First-principles data

PBE gives HfCr2P12 in C2/c a largest spin moment on one atom of 1.130 μB.
In experiments on unstrained Sb2S3 (Pnma), the smallest direct gap is 1.72 eV (single crystal, direct, optical absorption). PBE0@PBE gives antimony sulfide in C2/m (-4.5% uniaxial strain along [100]) a computed smallest direct gap of 1.936 eV.
r2SCAN predicts that Hg2AsI in P3m1 has a computed band gap of 0.00 eV.
Experiment gives NiFe3N (Pm-3m) a saturation moment per atom of 1.43 μB (powder). LDA gives antiperovskite NiFe3N a net magnetic moment of 1.24 μB per atom.